Simulation summary

With r2SCAN+U, we obtain for Fr2NaCoF6 (C2/m) an atomic volume of 18 Å3/atom. Calculations on Cs2K2B10O17 (C2/c) with r²SCAN yield an atomic volume of 13 Å3/atom. Experimentally, it has a volume of 13.21 Å³/atom (diffraction). With r2SCAN+U, we obtain for UK2Cl5 (Pnma) an atomic volume of 28 Å3/atom. Calculations on CoLa2Ba (P-3m1) with r²SCAN yield an atomic volume of 37 Å3/atom. Calculations on MnGa2O4 (Imma) with r2SCAN+U yield an atomic volume of 11 Å3/atom. With r²SCAN, we obtain for In3Al (R-3m) an atomic volume of 24 Å3/atom. With r²SCAN, we obtain for ZnGe13Si17P (Pm) an atomic volume of 21 Å3/atom. Calculations on Ni2TaSn (P63/mmc) with r²SCAN yield an atomic volume of 15 Å3/atom. Calculations on In6Ba (Cmcm) with r²SCAN yield an atomic volume of 30 Å3/atom. Calculations on Re2O4Cl5 (P1) with r2SCAN+rVV10 yield an atomic volume of 22 Å3/atom. Experimentally, Re2O4Cl5 (P1) has a volume of 22.82 Å³/atom (diffraction). Calculations on Fr2Te5 (C2/m) with r2SCAN+rVV10 yield an atomic volume of 43 Å3/atom. With r²SCAN, we obtain for In2Zn (Fm-3m) an atomic volume of 23 Å3/atom. Calculations on Ga9Co3Ca2 (C2/c) with r²SCAN yield an atomic volume of 16 Å3/atom. With r²SCAN, we obtain for Rh2NbLaSb2 (Pmn21) an atomic volume of 23 Å3/atom. Calculations on FeSc2La (P4/mmm) with r²SCAN yield an atomic volume of 24 Å3/atom. With r²SCAN, we obtain for Au6Ca2GeSi (Pmmn) an atomic volume of 22 Å3/atom. With r²SCAN, we obtain for RhNiCr (Imm2) an atomic volume of 12 Å3/atom. With r2SCAN+rVV10, we obtain for Cs2TlRhBr6 (Fm-3m) an atomic volume of 34 Å3/atom. Calculations on SnCe2Tl3S6 (C2/m) with r2SCAN+rVV10 yield an atomic volume of 27 Å3/atom. Calculations on CoRbCs2H6 (Fm-3m) with r²SCAN yield an atomic volume of 17 Å3/atom. With r²SCAN, we obtain for Ga3PdBa2 (Fmmm) an atomic volume of 28 Å3/atom. With r2SCAN+rVV10, we obtain for SrPb2B2O6 (P-3) an atomic volume of 17 Å3/atom. Calculations on AlCu2Sc2 (P4/mbm) with r²SCAN yield an atomic volume of 17 Å3/atom. Calculations on Tl3Y2CrSe6 (C2/m) with r2SCAN+rVV10 yield an atomic volume of 27 Å3/atom. Calculations on ScNa2KCl6 (R3) with r2SCAN+rVV10 yield an atomic volume of 26 Å3/atom. With r2SCAN+rVV10, we obtain for C6H14N8O4S2 (C2/c) an atomic volume of 10 Å3/atom. Calculations on CsCd5Cl11 (C2/m) with r2SCAN+rVV10 yield an atomic volume of 27 Å3/atom. With r²SCAN, we obtain for PtIrCeSi2 (P4/nmm) an atomic volume of 17 Å3/atom. Calculations on Pd2Ni3V (Cmmm) with r²SCAN yield an atomic volume of 12 Å3/atom. With r²SCAN, we obtain for PtBaSi (P21/c) an atomic volume of 26 Å3/atom. With r²SCAN, we obtain for CsCoIO6 (P312) an atomic volume of 16 Å3/atom. Calculations on NaCeS2 (R-3m) with r²SCAN yield an atomic volume of 25 Å3/atom.